Computed values

## GaAl3As3Sb (Amm2)
DD-RSH-CAM results
calculated largest Eg near the Fermi energy: 0.974 eV
calculated electronic gap between occupied and empty levels: 0.974 eV

## Ga2Ge2O7 (P21/c), Cr substituting for Ge, 1 in 8
PBEsol results
remark: doubtful
calculated largest Eg near the Fermi energy: 1.753 eV

## tetragonal VYO4 (I41/amd, tetragonal), As incorporated on the O sublattice (As_{O}), 1-in-24 replacement
HSE06 results
remark: doubtful
calculated largest Eg near the Fermi energy: 1.321 eV
expt.: undoped VYO4 (zircon, I41/amd): band gap 3.8 eV (single crystal, optical absorption and reflectance)

## tetragonal ordered ZnS0.25Te0.75 (I-42m, tetragonal)
HSE06 results
calculated largest Eg near the Fermi energy: 2.231 eV
calculated electronic gap between occupied and empty levels: 2.231 eV

## Ti3GeO8 (P-4m2), Ta substituting for Ti (site 1 of 2), 1 in 12
PBEsol results
calculated largest Eg near the Fermi energy: 2.141 eV
calculated electronic gap between occupied and empty levels: 0.000 eV

## Cd2SeTe (P3m1), Zn substituting for Cd (next to 1 Se and 3 Te), 1 in 16
HSE06 results
calculated largest Eg near the Fermi energy: 1.104 eV
calculated electronic gap between occupied and empty levels: 1.104 eV

## zinc-blende GaP (F-43m)
HSE12 results
calculated largest Eg near the Fermi energy: 2.513 eV
calculated electronic gap between occupied and empty levels: 2.513 eV
expt.: band gap 2.26 eV (cubic, 300 K)

## CdZn6S7 (C2), neutral Cu interstitial, 28-atom cell
LDA results
calculated largest Eg near the Fermi energy: 1.529 eV
calculated electronic gap between occupied and empty levels: 0.000 eV

## sinoite (Si2N2O), Mn incorporated on the Si sublattice (MnSi), 1-in-16 replacement
BLYP results
remark: doubtful
calculated largest Eg near the Fermi energy: 2.083 eV

## monoclinic MnVCa2O7 (Cm, monoclinic), neutral Ca self-interstitial (Ca_{i}), 33-site supercell
DSH results
calculated largest Eg near the Fermi energy: 4.482 eV
calculated electronic gap between occupied and empty levels: 4.482 eV
net magnetic moment of the simulation cell (spin only): 8 μ_B
largest atomic spin magnetic moment: 2.808 μ_B

## triclinic AlGa2PSb2 (P1, triclinic), neutral antisite Al on the Ga sublattice (AlGa) (site 3 of 4), 36-site supercell
HSE06 results
calculated largest Eg near the Fermi energy: 0.971 eV
calculated electronic gap between occupied and empty levels: 0.971 eV

## orthorhombic CdPb5Se3Te3 (Pmm2, orthorhombic)
HSE06 results
calculated largest Eg near the Fermi energy: 0.852 eV
calculated electronic gap between occupied and empty levels: 0.852 eV

## trigonal PtHfS2Se2 (P-3m1, trigonal), neutral antisite Hf on the Pt sublattice (HfPt), 24-site supercell
evGW0@r2SCAN results
calculated largest Eg near the Fermi energy: 1.179 eV
calculated electronic gap between occupied and empty levels: 1.179 eV

## LiNbO3-type MgTiO3 (R3c), Bi substituting for Ti, 1 in 8
HSE06 results
calculated largest Eg near the Fermi energy: 1.726 eV
calculated electronic gap between occupied and empty levels: 0.985 eV
net magnetic moment of the simulation cell (spin only): 1 μ_B
largest atomic spin magnetic moment: 0.193 μ_B
expt.: undoped MgTiO3 (geikielite, R-3): band gap 3.7 eV

## orthorhombic WSSe (Pnma, orthorhombic), neutral S vacancy (VS), 24-site supercell
LDA results
calculated largest Eg near the Fermi energy: 0.420 eV
calculated electronic gap between occupied and empty levels: 0.420 eV
expt.: WSSe (P3m1): optical gap 1.9 eV (film, 1 layer, 0 K, photoluminescence)

## K4Cu2AsSb (Amm2), C substituting for As, 1 in 4
HSE06 results
remark: doubtful
calculated largest Eg near the Fermi energy: 0.992 eV

## orthorhombic HgCd6Se3Te4 (Imm2, orthorhombic)
r2SCAN results
calculated largest Eg near the Fermi energy: 0.659 eV
calculated electronic gap between occupied and empty levels: 0.659 eV

## rhombohedral ReSrF6 (R-3, rhombohedral), Nb incorporated on the Re sublattice (NbRe), 1-in-4 replacement
DD-PBE0 results
remark: doubtful
calculated largest Eg near the Fermi energy: 5.625 eV

## monoclinic Al2Ga4P3As3 (Pm, monoclinic)
HSE06 results
calculated largest Eg near the Fermi energy: 1.933 eV
calculated electronic gap between occupied and empty levels: 1.933 eV

## rhombohedral ordered Ga0.875Al0.125P (R3m, rhombohedral), neutral Ga vacancy (VGa) (site 4 of 7), 48-site supercell
r2SCAN results
calculated largest Eg near the Fermi energy: 1.325 eV
calculated electronic gap between occupied and empty levels: 0.000 eV

## tetragonal AgRb5O2Te (P4/mmm, tetragonal), neutral O vacancy (VO), 36-site supercell
DD-PBE0 results
remark: doubtful
calculated largest Eg near the Fermi energy: 2.093 eV

## TaRuAu (I4mm), Ni substituting for Au, 1 in 9
HSE06 results
calculated largest Eg near the Fermi energy: 0.245 eV
calculated electronic gap between occupied and empty levels: 0.000 eV

## Mo2STe3, sheet
r2SCAN+D3(BJ)-ATM results
calculated largest Eg near the Fermi energy: 1.176 eV
calculated electronic gap between occupied and empty levels: 1.176 eV

## hexagonal NbLiO2 (P63/mmc, hexagonal), Re incorporated on the Nb sublattice (ReNb), 1-in-8 replacement
HSE06 results
calculated largest Eg near the Fermi energy: 0.906 eV
calculated electronic gap between occupied and empty levels: 0.889 eV
net magnetic moment of the simulation cell (spin only): 2 μ_B
largest atomic spin magnetic moment: 0.707 μ_B

## cubic CrSc2H6 (Fm-3m, cubic), vanadium incorporated on the Cr sublattice, 1-in-4 replacement
r2SCAN+SOC results
calculated largest Eg near the Fermi energy: 0.314 eV
calculated electronic gap between occupied and empty levels: 0.000 eV

## trigonal PtSn2Se6 (P-31m, trigonal), Sb incorporated on the Se sublattice (SbSe), 1-in-18 replacement
HSE06 results
calculated largest Eg near the Fermi energy: 0.577 eV
calculated electronic gap between occupied and empty levels: 0.000 eV

## Cd3AsCl2Br (Pm)
HISS results
calculated largest Eg near the Fermi energy: 2.006 eV
calculated electronic gap between occupied and empty levels: 2.006 eV

## K4PbF6 (R-3c), neutral K vacancy (8-fold site), 44-atom cell
CAM-B3LYP results
calculated largest Eg near the Fermi energy: 5.732 eV
net magnetic moment of the simulation cell (spin only): 1 μ_B

## tetragonal ordered In0.8Al0.2Sb (I-4, tetragonal), Ti incorporated on the Al sublattice (TiAl), 1-in-4 replacement
HSE06 results
remark: doubtful: the run may have ended in a false, metastable or unconverged electronic or spin state
calculated largest Eg near the Fermi energy: 0.807 eV
calculated electronic gap between occupied and empty levels: 0.158 eV
largest atomic spin magnetic moment: 0.030 μ_B

## triclinic Zn4Cd2SeTe5 (P1, triclinic), neutral Te vacancy (VTe) (site 5 of 5), 24-site supercell
HSE06 results
calculated largest Eg near the Fermi energy: 1.734 eV
calculated electronic gap between occupied and empty levels: 1.734 eV

## monoclinic Zn2Sn3MgO6 (Cm, monoclinic), neutral Zn vacancy (VZn) (site 2 of 2), 24-site supercell
r2SCAN+D3(BJ)-ATM results
calculated largest Eg near the Fermi energy: 2.448 eV
calculated electronic gap between occupied and empty levels: 0.000 eV

## SbS2, Se incorporated on the S sublattice (SeS) (next to 1 Sb) in a sheet, 1-in-20 replacement
r2SCAN+D4 results
calculated largest Eg near the Fermi energy: 1.624 eV
calculated electronic gap between occupied and empty levels: 1.624 eV